DFT results

- Ga3N2O2F11 in C2/m, monoclinic: r2SCAN+rVV10 volume 12.5 Å³/atom
- barium bismuth nitride Ba3BiN4 in Immm, orthorhombic: r²SCAN volume 25.4 Å³/atom
- Ga3Al6Sb5As4 in Imm2, orthorhombic: r2SCAN+rVV10 volume 25.9 Å³/atom
- zirconium tin oxide ZrSn2O6 in Cmmm, orthorhombic: PBEsol volume 12.4 Å³/atom
- KNaAu4 in F-43m: r²SCAN volume 21.2 Å³/atom
- RhIr2 in Pnma: HSE06 volume 13.8 Å³/atom
- aluminum germanide AlGe2 in Pmma, orthorhombic: r²SCAN volume 20.9 Å³/atom
- NaBaTiNbO6 in Cm, monoclinic: HSE06 volume 12.6 Å³/atom
- NaLa3Al6Th4Si6O10 in R3m: r²SCAN volume 18.2 Å³/atom
- K2WMo2ReO12 in P4/mmm: r²SCAN volume 12.8 Å³/atom
- CrB-type TaB: r²SCAN volume 11.2 Å³/atom; vs lab value: volume = 11.21 Å³/atom (diffraction)
- magnesium platinum silicide MgPtSi in Pnma, orthorhombic: r²SCAN volume 16.0 Å³/atom